niobium iron antimonide (F4̄3m) by LAK → magnetic moment 0.00 μ_B/atom
orthorhombic chrome carbide by rVV10 → C33 472 GPa, C44 224 GPa, C66 233 GPa
spinel iron orthogermanate by r2SCANh → E_form -1.69 eV/atom
tetraiodosilane (Pa3̄) by MACE-MPA-0 (a learned potential that was trained on PBE), at its own relaxed structure and not DFT's → E_form -0.37 eV/atom [experiment: formation enthalpy = -189.5 kJ/mol (298 K)]
B2 TmZn by SCAN → E_form -0.42 eV/atom
B1 sodium iodide by HSEsol → computed bandgap 4.64 eV [experiment: band gap = 5.86 eV]
C16 copper dialuminide by PBE → effective isotropic shear modulus μ 38.6 GPa, isotropic Young's modulus 103 GPa, isotropic Poisson ratio ν 0.329, C11 172 GPa, C12 72.9 GPa, C13 59.9 GPa [experiment: shear modulus = 41.4 GPa (4.2 K, ultrasonic pulse-echo), Young's modulus = 105 GPa (body-centred tetragonal), Poisson's ratio = 0.34 (4.2 K, ultrasonic pulse-echo)]
CrB (Cmcm) by RPBE → E_form -0.50 eV/atom [experiment: formation enthalpy = -75.4 kJ/mol, or -0.391 eV/atom (orthorhombic)]